Calculated properties

Formula  Symmetry  System  expt.  Functional  Remark  Result
K2CdSiTe4  Fmm2  -  -  HSE  -  volumetric mass density 4.478 g/cm^3; ⟨dNN⟩ 2.855 Å; lattice parameter a 12.23 Å; unit-cell parameter b 12.32 Å; c 21.52 Å
Al2B6N5P3  P3m1  +2% uniaxial strain along [1-100], other dimensions held  -  TM  -  calculated direct band gap 0.809 eV
Fe₉Co₂Pt  P4/mmm  -  -  SevenNet-0 (machine-learned potential)  doubtful: it relaxed to a cell whose proportions differ from the given one's by over 8%  Voigt–Reuss–Hill shear modulus 41.58 GPa; Young's modulus E in the Hill approximation 117.9 GPa; stiffness matrix element C11 308.1 GPa; stiffness matrix element C12 165.9 GPa; stiffness matrix element C13 243.6 GPa; stiffness matrix element C33 272.3 GPa
Ba₂In  P6̄2m  -  -  GGA-PBEsol  -  stiffness matrix element C11 19.06 GPa; stiffness matrix element C12 22.98 GPa; stiffness matrix element C13 12.57 GPa; stiffness matrix element C33 29.92 GPa; stiffness matrix element C44 11.90 GPa
Ba₂WAgO₆  C2/m  -  -  PET-OMat-S (machine-learned potential)  -  lowest optical phonon frequency at Γ (imaginary shown as negative) 57.10 cm^-1
AuCu I  -  ε_biax = -3% in the (100) plane  -  r²SCAN  doubtful  elastic strain energy 7.007 meV atom⁻¹
MgCdSn2Sb4  I-4  -  -  GGA-PBEsol  -  volume 34.3 Å^3/atom
Mg₂Pb₃Se₃S₂  Imm2  +0.75% strain applied along the [100] axis  -  r²SCAN  -  volume 25.1 Å^3/atom
Ta5NbC3  P31m  on the lattice of Hf5NbC3  -  HSE  -  density of states within about 0.2 eV of the Fermi energy 0.259 states/eV per atom
Cd5Hg2STe6  Cm  +2.4% biaxial strain in the (001) plane  -  PET-MAD-S 1.6+D3(BJ) (machine-learned potential)  -  volume 33.6 Å^3/atom
SnTiPtSe₆  P312  -  -  HSE06+D3(BJ)  -  calculated band-gap energy 0.81 eV
EuHg  Pm3̄m  initial structure: CsCl type  -  mBEEF  doubtful: it includes the strain energy of another functional's geometry  ΔEf -0.64 eV per atom
Ag2BiGaSe4  P-1  P-1 order  -  GGA-PBEsol  -  harmonic mean of the directional hole effective masses 0.578 m₀; energy per atom referenced to the C2/m atomic arrangement -32.13 meV atom⁻¹
Ag₂TeCl₆  R3̄  R3̄-ordered, unlike-pair fraction 33%  -  LDA  doubtful: it includes the strain energy of another functional's geometry  ΔEf -0.78 eV per atom
Ca₂Ir₂Al  Immm  +1.5% strain applied along the [001] axis  -  MACE-MPA-0 (machine-learned potential)  -  elastic strain energy 1.600 meV atom⁻¹; uniaxial tensile stress (negative in compression) 1.622 GPa
Fr₂PtF₅  P4/mmm  -  -  r²SCAN  -  ΔEf -2.28 eV per atom
InAl3PBi3  Pmm2  -  -  r²SCAN  -  density of states within about 0.2 eV of the Fermi energy 0.022 states/eV per atom
CaZn  Pm3̄m  -  -  TM  -  volume 23.9 Å^3/atom
pentavanadium octasulfide  C2/m  -  ordered moment 1.5 μB (for V, neutron diffraction)  r²SCAN  -  largest local magnetic moment (spin contribution) 1.954 μB
NaBaVF6  P312  -  -  GGA-PBEsol  without LO-TO splitting  ω_max(Γ) 518 cm^-1
CoPt2Ni5  I4/mmm  -1.5% uniaxial strain along [001]  -  LDA  -  magnetic moment per atom 0.66 Bohr magnetons per atom
PbCd₂ZnSe₄  Cm  -  -  GGA-PBEsol  doubtful: the gap is so narrow that the bands may be inverted  harmonic mean of the directional hole effective masses 0.426 m₀
Ag₃InP₂O₈  C2/m  -  -  mBJ  -  electron band mass 0.50 m₀
ordered Ge₀.₈₇₅Si₀.₁₂₅  Cm  +1.5% strain applied along the [100] axis  -  rSCAN  -  calculated band-gap energy 0.38 eV